Experimentally, unstrained SiS2 (I-42d) has a volume of 21.34 Å³/atom (diffraction).
Q: What does HISS give for silicon disulfide (SiS2) [Pna21] (ε_biax = +1.5% in the (001) plane)?
A: The volume is 22.5 Å3/atom.